Compound & Symmetry & System & Method & Remark & Result & experiment \\
\hline
cubic TiC & - & pressurized to 12 GPa & DFT (PBE) & - & Poisson's ratio (Hill average) 0.230; longitudinal speed of sound in a polycrystal 10.53 km/s; transverse speed of sound in a polycrystal 6.237 km/s; elastic Debye temperature 962.6 K & TiC (Fm-3m) at ambient pressure: longitudinal speed of sound 10.12 km/s (ceramic, ultrasonic pulse-echo), transverse speed of sound 6.1 km/s (ceramic, 96% dense, pulse-echo ultrasonic), Debye temperature 940 K (from elastic constants, per gram-atom basis, average or preferred value); TiC (rock salt, Fm-3m) at ambient pressure: Poisson's ratio 0.182 \\
rock-salt ScSb & - & - & DFT (PBEsol) & - & volume 24.4 Å³/atom & volume 24.87 Å³/atom (diffraction) \\
TlGaPAs & R3m, no. 160 & - & DFT-LDA & - & elastic constant C44 30.40 GPa; Poisson's ratio (Hill average) 0.282; longitudinal speed of sound in a polycrystal 4.165 km/s; transverse speed of sound in a polycrystal 2.294 km/s; elastic Debye temperature 263.1 K & - \\
intermetallic AgCu$_{2}$Sn & P$\bar{6}$m2, no. 187 & - & DFT (PBEsol) & - & density of states within about 0.2 eV of the Fermi level 0.409 states/eV per atom; mean Fermi velocity 9.491 10⁵ m/s; elastic constant C11 101.2 GPa; elastic constant C12 109.0 GPa; elastic constant C13 75.33 GPa; elastic constant C33 154.4 GPa & - \\
ordered ZnS$_{0.5}$Te$_{0.5}$ & P3m1, no. 156 & pressurized to 0.5 GPa & DFT-LDA & - & hole mass (harmonic mean over directions) 0.251 m_e & - \\
ordered AlAs$_{0.5}$P$_{0.5}$ & P$\bar{4}$m2, no. 115 & - & DFT (PBEsol) & - & hole mass (harmonic mean over directions) 0.283 m_e; shear modulus (Hill average) 42.50 GPa; Young's modulus (Hill average) 108.2 GPa; highest zone-centre vibration of the computed cell 412.9 cm⁻¹; energy of mixing from AlAs and AlP in the F-43m structure 6.868 meV/atom; Poisson's ratio (Hill average) 0.273 & - \\
La$_{4}$PSe$_{3}$ & Pm$\bar{3}$m, no. 221 & - & PET-OMAD-S (machine-learned potential) & - & bulk modulus 75 GPa & - \\
rock-salt VC & Fm$\bar{3}$m, no. 225 & - & DFT (PBEsol) & without LO-TO splitting & top optical phonon 571 cm-1 & - \\
lithium iodide LiI & Fm$\bar{3}$m, no. 225 & - & r2SCAN meta-GGA & without LO-TO splitting & top optical phonon 133 cm-1 & LiI (Fm-3m): highest zone-centre phonon 144 cm⁻¹ (film, far-infrared transmission) \\
body-centered cubic Na & - & - & DFT (PBEsol) & - & density 1.051 g/cm³; mean distance to the nearest neighbour 3.614 Å; lattice constant a 4.173 Å; mean distance from the Na site to its 8 nearest neighbours 3.614 Å & density 971 kg/m³ (293 K), a = 4.291 Å (bcc) \\
SnCN$_{2}$ & R$\bar{3}$m, no. 166 & - & MACE-MPA-0 (machine-learned potential) & - & volume 16.8 Å³/atom & - \\
InAl$_{2}$P$_{2}$Sb & I$\bar{4}$m2, no. 119 & - & DFT (PBEsol) & - & elastic constant C13 51.39 GPa; elastic constant C33 98.67 GPa; elastic constant C44 44.67 GPa; Poisson's ratio (Hill average) 0.279; Vickers hardness (empirical estimate) 5.252 GPa; longitudinal speed of sound in a polycrystal 5.375 km/s & - \\
AlB2-type ScB$_{2}$ & - & +3% [11$\bar{2}$0]/[0001] shear strain & DFT (PBEsol) & - & density of states within about 0.2 eV of the Fermi level 0.307 states/eV per atom; mean Fermi velocity 6.059 10⁵ m/s; Drude plasma energy (mean over directions) 5.662 eV; resistivity times mean free path, ρλ (mean over directions) 9.705 10⁻¹⁶ Ω m²; energy relative to the unstrained cell 5.337 meV/atom; shear stress 5.851 GPa & - \\
NiAs-type PtSn & P6$_{3}$/mmc, no. 194 & - & r2SCAN meta-GGA & - & resistivity from phonons at 300 K (in the basal plane) 6.169 μΩ cm; resistivity from phonons at 300 K (along c) 14.09 μΩ cm; electron-phonon coupling constant λ 0.365; electrons' mean free path at 300 K 14.40 nm & - \\
Mg3ZnO4 & Pm-3m & -3% biaxial strain in the (001) plane & DFT (PBEsol) & - & volume 9.1 Å³/atom & - \\
zinc-blende InP & F$\bar{4}$3m, no. 216 & biaxially strained by -0.75% in the (001) plane & vdW-DF-C09 & - & volume 25.8 Å³/atom & unstrained InP (F-43m): volume 25.41 Å³/atom (diffraction) \\